First-principles data

Within PBE+D3(BJ), bayerite H3AlO3 (space group P21/c) is found to have a V/N of 7 Å³ per atom.
GeSi4 (space group R3m) was studied in CHGNet 0.3.0 (machine-learned potential), where its V/N equals 21 Å³ per atom.
Al4CuPt (space group Cmmm, #65) (P = 6 GPa) was studied in r2SCAN, where its V/N equals 16 Å³ per atom.
Within MACE-MPA-0 (machine-learned potential), GaN is found to have a V/N of 12 Å³ per atom. As measured, it has a volume of 11.52 Å³/atom (diffraction).
Within r2SCAN, rock-salt ZrC (space group Fm-3m) is found to have a V/N of 13 Å³ per atom. Experiment gives it a volume of 12.98 Å³/atom (298 K, diffraction).
Within PBEsol, ordered Sn0.25Ge0.25Si0.5O2 (space group Cmmm, #65) (P = 15 GPa) is found to have a V/N of 9 Å³ per atom.
HfZnLi2H8 (space group P-1, #2) (P = 5 GPa) was studied in PBEsol, where its V/N equals 8 Å³ per atom.
Within PBE+D4, ordered In0.125Ga0.5Al0.375Sb (space group R3m, #160) (P = 2 GPa) is found to have a V/N of 29 Å³ per atom.
ordered Hf0.25Zr0.75O2 (space group I-42m, #121) was studied in PBE, where its V/N equals 11 Å³ per atom.
ordered In0.5Ga0.5S0.125Se0.875 (space group P3m1, #156) was studied in SevenNet-l3i5+D3(BJ) (machine-learned potential), where its V/N equals 27 Å³ per atom.
Within PBEsol, Zn2AsI (space group P-6m2, #187) (P = 0.5 GPa) is found to have a V/N of 22 Å³ per atom.
Within optB88-vdW, AlB2N3 (space group Fmm2) is found to have a V/N of 10 Å³ per atom.
ordered In0.5Al0.5As0.5Sb0.5 (space group P3m1, #156) (ε_[11-20] = +1%, uniaxial) was studied in LDA, where its V/N equals 28 Å³ per atom.
PbSe (space group F-43m, #216) was studied in rev-vdW-DF2, where its V/N equals 40 Å³ per atom. Measurements on PbSe (Fm-3m) find a volume of 28.71 Å³/atom (diffraction).
Within GFN1-xTB (tight binding), Ru11Mo (space group R32, #155) is found to have a V/N of 15 Å³ per atom.
Within PET-OMAD-S (machine-learned potential), Zn3Be2S3Se2 (space group R3m, #160) (-2.25% (0001) biaxial strain) is found to have a V/N of 18 Å³ per atom.
Within PET-MAD-S 1.6 (machine-learned potential), WS3 (space group P6/mmm, #191) is found to have a V/N of 27 Å³ per atom.
TaSi5C6 (space group P3m1, #156) was studied in PBE, where its V/N equals 11 Å³ per atom.
AlBN2 (space group Pmma, #51) was studied in LDA, where its V/N equals 11 Å³ per atom.
InGa2P2As (space group Cm) was studied in PBEsol, where its V/N equals 23 Å³ per atom.
Nb7ZrN8 (space group Pmmm, #47) was studied in MACE-MPA-0 (machine-learned potential), where its V/N equals 11 Å³ per atom.
MgPdO2 (space group Pmna) was studied in SevenNet-0 (machine-learned potential), where its V/N equals 13 Å³ per atom.
Within PBE+D3(BJ), NbPI (space group P3m1, #156) is found to have a V/N of 22 Å³ per atom.
Within PBEsol, γ-Sn3N4 is found to have a V/N of 13 Å³ per atom.